C11H8Br2 (P21): theory against experiment

Volume. Calculations give 11.83 Å³/atom with r2SCAN+rVV10. Experiment gives 12.37 Å³/atom (150 K, diffraction).